Simulation summary

Within r²SCAN, silicon substituting for iodine in trigonal lithium iodate (LiIO3) (P3) (1 in every 6 substituted) is found to have a theoretical widest gap near the Fermi level of 3.859 eV and a theoretical gap between filled and empty levels of 0.000 eV. Experiment gives undoped LiIO3 (P63) a band gap of 4.37 eV (room-temperature experimental gap).
The (0001) face of hexagonal Mo3InSe3 (P63/m) (slab thickness = 4.5 Å) was studied in GGA-PBEsol, where its surface energy equals 0.98 J/m2.
The (101) face of theta-Al2Cu (I4/mcm) (slab thickness = 3.8 Å) was studied in GGA-PBE, where its work function equals 4.44 eV.
Within MACE-MPA-0 (machine-learned potential), neutral interstitial hydrogen in 2H-molybdenum diselenide (Se-rich environment, 24 atoms per supercell) (remark: doubtful: it includes the strain energy of another functional's geometry) is found to have a formation energy of 0.84 eV.
The (11-20) face of trigonal ordered Mg0.25Cd0.75Se0.5Te0.5 (P3m1) (slab thickness = 9.0 Å) was studied in GGA-PBE, where its surface energy equals 0.19 J/m2.
Within GGA-PBEsol, the (10-10) face of rhombohedral VTaC2 (R-3m) (slab thickness = 4.4 Å) is found to have a surface energy of 3.92 J/m2.
Within PBE+D2, a nanosheet of monoclinic ZnPTe3 (C2/m) (number of layers: 2) is found to have an electron affinity of 4.41 eV.
tetragonal RuAl2 (I4/mmm) was studied in TPSS (remark: doubtful: it includes the strain energy of another functional's geometry), where its formation energy equals -0.68 eV/atom.